DFT results

HSE06 gives the (100) surface of TaZrAlO6 [P42nm] (9.3 Å film) a computed smallest direct gap of 4.784 eV.
PBEsol predicts that a Nb dopant on an In site (NbIn) in chalcopyrite InCuS2 [I-42d] (1 in 8) has a substitution energy of 0.6 eV.
LDA predicts that Cd substituting for Cu (site 1 of 2) in Cu3AsSe4 [I-42m] (6.67% Cd) (remark: doubtful: the average over energy may be far from the value at the Fermi level itself, and can even change the other way) has a density of states within about 0.4 eV of the Fermi level of 0.388 states/eV per atom.
GAM predicts that a neutral Ni vacancy (next to 12 Ni) in CoNi7 [Fm-3m] (32-atom cell) has a density of states within about 0.4 eV of the Fermi level of 1.417 states/eV per atom, a spin polarisation near the Fermi level of -78.80 %, a net spin moment of the cell of 25.81 μB and a largest spin moment on one atom of 1.905 μB.
optB88-vdW predicts that P substituting for S in Cu2GeSSe2 [Cm] (1 in 6) (remark: doubtful: it includes the strain energy of another functional's geometry) has a substitution energy of 0.5 eV.
HSE06 gives an In dopant on an Ag site (InAg) in chalcopyrite AlAgTe2 (1 in 8) a substitution energy of 1.4 eV.
r2SCAN predicts that the (110) surface of PtMgAs [F-43m] (8.6 Å film) has a surface energy of 0.9 J/m2.
TASK predicts that an In dopant on a Co site (InCo) in Heusler Co2MnSi (12.5% In) has a density of states within about 0.4 eV of the Fermi level of 0.282 states/eV per atom, a spin polarisation near the Fermi level of 30.61 %, a net spin moment of the cell of 21.76 μB and a largest spin moment on one atom of 3.578 μB.
r2SCAN+D3(BJ) gives triclinic WCuO4 [P-1] (remark: not the ground state) a largest spin moment on one atom of 0.705 μB. Experimentally, WCuO4 (P-1) has an ordered moment of 0.67 μB (triclinic cuproscheelite, for Cu).
HSE06 gives Tb3Tl2RbS6 [C2/m] a largest spin moment on one atom of 5.900 μB.
r2SCAN predicts that the (11-20) surface of SnGeSeTe [R3m] (10.5 Å film) has a surface energy of 0.3 J/m2.
PBEsol predicts that Al3YLa4O12 [P-1] (remark: doubtful) has a hole mass (harmonic mean over directions) of 1.079 m_e.
r2SCAN predicts that a Cd dopant on a Zn site (CdZn) (site 1 of 2) in ordered Mg0.25Zn0.75Te [Amm2] (8.33% Cd) has a computed widest gap near the Fermi level of 1.744 eV and a computed gap between filled and empty levels of 1.744 eV. Experiment gives undoped Mg0.25Zn0.75Te (alloy, F-43m) a band gap of 2.4 eV (UV-vis-NIR transmittance).
SOGGA predicts that a Zn dopant on a Cu site (ZnCu) in Heusler AlCu2Hf [Fm-3m] (1 in 16) has a density of states within about 0.4 eV of the Fermi level of 0.307 states/eV per atom.
PET-OMat-S (machine-learned potential) predicts that ZnMg5 [P4/mmm] has a volume of 21 Å³/atom.
HSE06 gives the (100) surface of GaNbZr [P4/nmm] (3.8 Å film) a computed band gap of 0.0 eV.
r2SCAN predicts that the (010) surface of Ag2Te2Se [C2/m] (8.2 Å film) has a density of states within about 0.2 eV of the Fermi level of 0.369 states/eV per atom.
r2SCAN predicts that a slab cut parallel to the (11-20) plane of PdScSi (about 11 Å thick (on the ordered crystal's own axes), with Ni for the outermost Pd) has a density of states within about 0.2 eV of the Fermi level of 0.460 states/eV per atom.
HSE06 predicts that the neutral Ge vacancy (VGe) in AuLa2Ge [P21/m] (32-atom cell) has a density of states within about 0.4 eV of the Fermi level of 0.785 states/eV per atom.
HSE06 predicts that GaAlRu [Fdd2] has a formation energy of -0.7 eV/atom.
HSE06 predicts that a Co dopant on a Ru site (CoRu) (site 4 of 9) in Ir5Ru9 [P3m1] (11.1% Co) has a density of states within about 0.4 eV of the Fermi level of 0.672 states/eV per atom, a spin polarisation near the Fermi level of -2.66 % and a largest spin moment on one atom of 2.345 μB.
optB88-vdW predicts that a neutral Rh vacancy in Mg2Rh2Si [P4/mbm] (40-atom cell) has a density of states within about 0.4 eV of the Fermi level of 0.392 states/eV per atom.
r2SCAN predicts that ScS [P63/mmc] has a density of states within about 0.4 eV of the Fermi level of 0.407 states/eV per atom.
HSE03 gives L10 PtCo [P4/mmm] (remark: doubtful: it relaxed to a cell whose proportions differ from the given one's by over 8%) a density of states within about 0.4 eV of the Fermi level of 0.350 states/eV per atom, a spin polarisation near the Fermi level of -40.24 % and a largest spin moment on one atom of 2.464 μB. In experiments on it, the ordered moment is 1.7 μB (for Co, on a powder).